Simulation summary

At the DFT (PBE) level, Rb2MnSe2 in Ibam (on the lattice of Rb2MnS2) shows a maximum atom-resolved spin moment of 4.195 μ_B.
According to DFT (PBEsol), EuAgBi in P63/mmc has a maximum atom-resolved spin moment of 6.599 μ_B.
According to DFT (PBEsol), CrGaO₃ in R32 has a maximum atom-resolved spin moment of 2.647 μ_B.
At the PBE+U level, Cs₂VW₃O₁₂ in Cm shows a maximum atom-resolved spin moment of 0.980 μ_B.
At the DFT (PBEsol) level, Ba₂MgIrO₆ in Fm3̄m shows a maximum atom-resolved spin moment of 1.154 μ_B.
According to HSE06 hybrid DFT, sodium chromite in C2/m has a maximum atom-resolved spin moment of 2.874 μ_B.
At the r2SCAN meta-GGA level, MnCrGaO4 in Imma shows a maximum atom-resolved spin moment of 4.350 μ_B.
At the DFT (PBE) level, Ni₃Cd₂Si₃As₆ in I4̄3m shows a maximum atom-resolved spin moment of 0.000 μ_B.
According to PBE+U, Sr₂Fe₂F₉ in P2₁ has a maximum atom-resolved spin moment of 4.410 μ_B.
According to DFT (PBEsol), Co₈Si₃Ge in Pm (spins alternating (010) planes) (remark: doubtful) has a maximum atom-resolved spin moment of 0.000 μ_B and a degree of spin polarisation around E_F of -7.70 %.
In experiments on unstrained NiTiO3 (trigonal, R-3), the ordered moment is 2.2 μB (for Ni, 4.2 K). At the DFT (PBE) level, nickel titanate in R3c (+2% biaxial strain in the (0001) plane, other dimensions held) shows a maximum atom-resolved spin moment of 1.457 μ_B, a strain energy per atom of 9.426 meV atom⁻¹ and a mean biaxial stress (tension positive) of 7.483 GPa.
At the DFT (PBE) level, Lu₂Cu₉Cr₃As₇ in Pm shows a maximum atom-resolved spin moment of 3.290 μ_B.
At the DFT (PBEsol) level, Mn₂SiWO₇ in Cm shows a maximum atom-resolved spin moment of 4.382 μ_B.
At the DFT (PBE) level, Mn₃Pd₂BiSb in Fd3̄m shows a maximum atom-resolved spin moment of 3.510 μ_B.
At the PBE+U level, EuPt₂CP in Cmcm shows a maximum atom-resolved spin moment of 6.660 μ_B.
At the DFT (PBEsol) level, La₂FeAlO₆ in R3̄ (+1% biaxial strain in the (0001) plane, other dimensions held) shows a maximum atom-resolved spin moment of 0.884 μ_B.
According to r2SCAN meta-GGA, thortveitite-type manganese pyrophosphate (+1% biaxial strain in the (100) plane) has a maximum atom-resolved spin moment of 4.573 μ_B.
According to HSE06 hybrid DFT, Hf3Nb2Cr3N8 in Pm has a maximum atom-resolved spin moment of 2.338 μ_B.
At the DFT (PBE) level, K₃CrF₇ in P4/mbm (+3% uniaxial strain along [100]) shows a maximum atom-resolved spin moment of 1.844 μ_B, a strain energy per atom of -0.963 meV atom⁻¹ and an axial stress under uniaxial loading (tensile positive) of 0.212 GPa.
According to PBE+U, Ba₃IrCr₂O₉ in P6₃/mmc has a maximum atom-resolved spin moment of 2.790 μ_B.
According to TPSS, Na₂Mn₂AsSb in P4mm has a maximum atom-resolved spin moment of 3.536 μ_B.
According to r2SCAN meta-GGA, K₂VSi₃O₉ in R3 has a maximum atom-resolved spin moment of 1.080 μ_B.
At the revPBE level, Mg3MnTe4 in P-4m2 shows a maximum atom-resolved spin moment of 4.183 μ_B.
As measured, unstrained AgCrS2 (R3m) has an ordered moment of 2.66 μB (for Cr, 1.5 K, neutron powder diffraction). At the PBE+U level, silver chromium disulfide in R3m (-2% biaxial strain in the (0001) plane) shows a maximum atom-resolved spin moment of 3.253 μ_B, a strain energy per atom of 5.770 meV atom⁻¹ and a mean biaxial stress (tension positive) of -2.417 GPa.
According to PBE+U, CdMnTiO₄ in Imma has a maximum atom-resolved spin moment of 4.580 μ_B.
At the AM05+U level, TiBiSc₂O₆ in R32 (at 4 GPa) shows a maximum atom-resolved spin moment of 0.424 μ_B.
According to r2SCAN meta-GGA, Na₂CoS₂O₆ in C2/m has a maximum atom-resolved spin moment of 2.710 μ_B.
At the DFT (PBE) level, MnCdSn₂O₆ in R3 (on the lattice of CaCdSn2O6) shows a maximum atom-resolved spin moment of 4.473 μ_B.
According to rVV10, Ge2V2Te5 in P-3m1 (P-3m1 order with 43% unlike pairs) has a maximum atom-resolved spin moment of 2.121 μ_B and a relative energy vs. the P3̄m1 ordering with 29% heteroatomic pairs of -16.35 meV atom⁻¹.
At the r2SCAN meta-GGA level, an isolated sheet of vanadium(III) oxybromide (-0.75% biaxial strain in its plane) shows a maximum atom-resolved spin moment of 1.881 μ_B.
In the lab, CrN (Fm-3m) shows an ordered moment of 2.4 μB (for Cr, in the orthorhombic phase below the Néel point, by neutron diffraction). At the HSE06 hybrid DFT level, rocksalt chromium nitride in Fm3̄m (remark: not the ground state) shows a maximum atom-resolved spin moment of 2.846 μ_B.
According to DFT-LDA, CdMnSe₂ in Cm has a maximum atom-resolved spin moment of 4.026 μ_B.